Within HSE, ordered Cd₀.₇₅Zn₀.₂₅O (Pmn2₁, orthorhombic) is found to have a calculated band gap Eg of 1.30 eV. In the lab, Cd0.75Zn0.25O (alloy, Fm-3m) shows an optical gap of 2.8 eV.
Within r2SCAN+rVV10, InCuTeS (I2₁2₁2₁, orthorhombic) is found to have a crystallographic density Dx of 5.58 g cm⁻³, a formation energy with respect to competing phases of 47 meV per atom and an atomisation energy per atom of 3.53 eV/atom.
Sn8Te7Se (R3m) was studied in r2SCAN+rVV10, where its shear modulus μ equals 25 GPa and its elastic modulus equals 60 GPa.
Within r2SCAN+U, V₃SrO₇ (Pmmn, orthorhombic) is found to have a total magnetic moment per atom of 0.00 μ_B/atom.
GaEr₄Te₃ (Cmmm, orthorhombic) was studied in r2SCAN, for the best-conducting or the mean polarisation (remark: above a zero of ε1 at 0.80 eV that is too damped to count), where its energy of the lowest-lying plasmon mode for the most conducting or the mean polarization equals 15.96 eV.
Within r2SCAN+U, V₂Pd₄O₉ (P3̄c1, trigonal) is found to have a site magnetic moment (max.) of 0.96 Bohr magnetons, a saturation magnetisation μ_0M_s of 0.00 T, an absolute value of the spin polarization at EF of 100 % and a lowest energy among non-FM spin configurations, referenced to FM of -59 meV per magnetic atom.
AlY₃Se₆ (Cmc2₁, orthorhombic) was studied in r²SCAN, where its atomic volume equals 26.1 Å^3/atom.
Within Ziman's formula (on r2SCAN's electron-phonon coupling, with PBEsol's spin-orbit correction), Bi₃In₃Zr₁₀ (P6̄2m, hexagonal) is found to have a phonon-limited TCR at room temperature (r2SCAN, including any SOC correction) of 0.350 % per K.
BeCdGe₂N₄ (I4̄, tetragonal) was studied in r²SCAN, where its atomic volume equals 11.1 Å^3/atom.
Within OFR2, SrAg2 (Imma) is found to have a crystallographic density Dx of 6.80 g cm⁻³ and a DOS at the Fermi level of 0.36 per eV per atom.
Within r2SCAN, from the optical spectrum, Ti₃GaN₂ (P6₃/mmc, hexagonal) is found to have an intraband plasma frequency of 2.75 eV.
Within r²SCAN, Ca3Ni4Sn4 (I-43m) is found to have an atomic volume of 20.9 Å^3/atom.
Within r²SCAN, a Cr₃Si(211) slab (Pm3̄n, cubic) is found to have a surface formation energy of 2.31 J/m².
AlMg₂CuSe₄ (I4̄, tetragonal) (carriers: holes) was studied in PBEsol, with HSE06's band energies, where its acoustic-phonon contribution to the hole resistivity, to the nearest 5% equals 10 % and its hole density-of-states effective mass (HSE06 bands) equals 1.42 m_0.
a Ti₂HfC₃(011̄2) slab (P3̄m1, trigonal) was studied in r²SCAN, where its work function Φ equals 4.41 eV.
Within r²SCAN, Tm₆Ba₄O₁₃ (Iba2, orthorhombic) is found to have a high-frequency dielectric constant ε∞ (r2SCAN) of 3.80.
Within r²SCAN, VTi₆O₁₂ (R3̄, rhombohedral) is found to have a total magnetic moment per atom of 0.26 μ_B/atom.
GaRuHf (P6̄2m, hexagonal) was studied in GGA-PBEsol, where its formation energy from the elements equals -0.63 eV/atom.
Within r2SCAN+U, CuMn2(PO4)2 (P-1) is found to have an atomic volume of 11.8 Å^3/atom.
rhombohedral C60 polymer (C) was studied in Boltzmann equation in r2SCAN+rVV10, where its fractional contribution of intermode tunnelling to κph at room temperature from the phonon Boltzmann equation in r2SCAN equals 0.20 %, its mean relative phonon linewidth at room temperature (BTE, r2SCAN) equals 0.13 % and its direction-averaged lattice thermal conductivity κL at room temperature from dispersion-corrected r2SCAN equals 143.4 W/m·K. In experiments on C (diamond, Fd-3m), the thermal conductivity is 2000 W/(m K) (293 K).
In₄PtLa (Cmcm, orthorhombic) was studied in Meep, on r2SCAN, where its dense-line contrast of the mask equals 93.2 % and its mask ΔBF between two pitches equals 14.0 nm.
Within r2SCAN+U with independent particles and r2SCAN+U's gap, at long wavelengths, VTi₂O₄ (C2/c, monoclinic) is found to have a zero-frequency birefringence at the independent-particle level of 0.186 and a zero-frequency IPA refractive index n(0) of 2.59.
Within r²SCAN, a Zn₄Ni(221) slab (P2₁3, cubic) (without spin polarization) is found to have a surface formation energy of 1.30 J/m².
Au₅Ca₄Ge₃ (Cm, monoclinic) was studied in r²SCAN, where its ⟨ε2^inter⟩ (λ = 800–2500 nm) equals 30.0, its spectrally averaged (700–1350 nm) volume-normalised absorption of a small nanosphere in water equals 4.7 μm² per μm³ and its spectrally averaged (400–700 nm) volume-normalised absorption of a small nanosphere in water equals 17.7 μm² per μm³.
Within HSE06, of the electrons alone, at long wavelengths, Ta₂BaO₆ (P3̄1m, trigonal) is found to have an optical anisotropy Δn of 0.215 and a n of 1.872.
a Ga₂AgSc₃(112̄0) slab (P3̄m1, trigonal) was studied in r²SCAN, where its work function Φ equals 3.96 eV.
MgCd4Se5 (I-4) was studied in r2SCAN+rVV10, where its total magnetic moment per atom equals 0.00 μ_B/atom.
AlNaO₂ (Pna2₁, orthorhombic) (temperature: 300, mass of: Na, mass: 6.9) was studied in Boltzmann equation in r2SCAN, with Na's mass set to 6.9, where its average lattice thermal conductivity at room temperature (BTE, r2SCAN) with the atomic mass of one element changed equals 13.13 W/m·K, its largest principal value of the r2SCAN BTE lattice thermal conductivity tensor at room temperature with the mass of one element artificially altered equals 14.70 W/m·K, its lattice thermal conductivity along the least conductive direction at room temperature (BTE, r2SCAN, one element's atomic mass modified) equals 11.59 W/m·K, its κL,max/κL,min at room temperature (r²SCAN, BTE, mass of one element modified) equals 1.27, its mean phonon thermal conductivity of the isotopically pure crystal at room temperature from the Boltzmann transport equation in r2SCAN, with the mass of one element altered equals 13.19 W/m·K and its r²SCAN BTE mode-averaged phonon linewidth normalized by frequency at room temperature with mass substitution on one element equals 1.30 %.
Within r²SCAN, the (013) surface of RuAs (Pnma) is found to have a surface formation energy of 1.17 J/m².
Within r2SCAN with the coupling to phonons, Sc3Ni2Si3 (Cmcm) is found to have an electronic heat capacity coefficient calculated with r2SCAN, after any correction for spin-orbit interaction of 6.76 mJ/(mol K²).
Sc2O2S (P63/mmc) was studied in PBEsol, with the gap widened to HSE06's, where its optical dielectric constant ε∞ with the gap opened to match HSE06 equals 5.5 and its static permittivity εs (HSE06-corrected band gap) equals 17.2.
La₄O₄SeS₂ (Amm2, orthorhombic) was studied in r²SCAN, where its total magnetic moment per atom equals 0.00 μ_B/atom.